At the PBEsol level, orthorhombic H₂Mg₂SiO₅ [Imm2, orthorhombic] (biaxially strained by +2% in the (001) plane) shows an average electron effective mass of 0.46 m₀.
According to PBEsol, Y2InGaO6 [R3] (at 4 GPa) has an average electron effective mass of 0.35 m₀.
At the PBEsol level, monoclinic Ga₂ScBP₄ [Pm, monoclinic] shows an average electron effective mass of 0.47 m₀.
At the LDA level, orthorhombic Ge₃SiO₈ [Cmmm, orthorhombic] shows an average electron effective mass of 0.26 m₀.
According to mBJ, orthorhombic Zn₂MgO₃ [Imm2, orthorhombic] has an average electron effective mass of 0.38 m₀.
At the PBE level, anatase HfO2 [I41/amd] (at 9 GPa) shows an average electron effective mass of 0.56 m₀.
At the LDA level, tetragonal Bi₂O₂Se [I4/mmm, tetragonal] (pressure: 4.5 GPa) shows an average electron effective mass of 0.16 m₀. In the lab, Bi2O2Se (I4/mmm) at ambient pressure shows an electron mass of 0.13 m_e (in the basal plane, Shubnikov-de Haas oscillations).
At the r2SCAN level, xenotime-type ScPO₄ (-1.5% strain applied along the [110] axis) (remark: doubtful) shows an average electron effective mass of 2.42 m₀.
According to LAK, monoclinic Sr₃Si₂Sb₄ [C2/c, monoclinic] (remark: doubtful) has an average electron effective mass of 0.54 m₀.
At the PBE+D3(BJ) level, W4S7Se [Pm] (-1% uniaxial strain along [010]) (remark: doubtful) shows an average electron effective mass of 0.57 m₀.
According to WC, monoclinic AlGaSc₂O₆ [Cm, monoclinic] (pressure: 2.5 GPa) has an average electron effective mass of 0.46 m₀.
According to PW91, tetragonal Al₅P₂As₂Sb [I-4m2, tetragonal] (in the Ga₅P₂As₂Sb lattice) has an average electron effective mass of 0.36 m₀.
According to PBE, trigonal MgPb₂Se₂Te [P-3m1, trigonal] (under uniaxial strain of +2.4% in the [0001] direction, other dimensions fixed) has an average electron effective mass of 0.23 m₀.
According to PBEsol, monoclinic Zn₈S₂Se₃Te₃ [Pm, monoclinic] (-4.5% (001) biaxial strain, out-of-plane dimension fixed) (remark: doubtful: the gap is so narrow that the bands may be inverted) has an average electron effective mass of 0.09 m₀.
According to PBE, cubic TiCaO₃ [Pm-3m, cubic] has an average electron effective mass of 0.56 m₀.
According to LDA, α-GaPO₄ (biaxially strained by +2.4% in the (0001) plane) has an average electron effective mass of 0.50 m₀.
According to r2SCAN, cubic perovskite SnPbO₃ [Pm-3m, cubic] has an average electron effective mass of 0.27 m₀.
At the LDA level, rhombohedral Al₃Sc₅N₈ [R-3m, rhombohedral] shows an average electron effective mass of 0.31 m₀.
At the PBE level, trigonal CdY₂Se₄ [P3m1, trigonal] (pressure: 1 GPa) shows an average electron effective mass of 0.80 m₀.
According to r2SCAN, trigonal Sr₂H₃I [P-3m1, trigonal] (+1% strain applied along the [1-100] axis) (remark: doubtful) has an average electron effective mass of 0.56 m₀.
At the GLLB-SC level, smithsonite (ZnCO₃) [R-3c, rhombohedral] (biaxially strained by +1.5% in the (0001) plane) shows an average electron effective mass of 0.69 m₀.
According to PBE+D3, matlockite-type BaFBr has an average electron effective mass of 0.58 m₀.
According to PBEsol, monoclinic NbYO₄ [P2₁, monoclinic] (+0.75% strain applied along the [001] axis) has an average electron effective mass of 1.61 m₀.
At the PBEsol level, rhombohedral Zn₅MgO₆ [R3, rhombohedral] (biaxially strained by +3% in the (10-10) plane) shows an average electron effective mass of 0.17 m₀.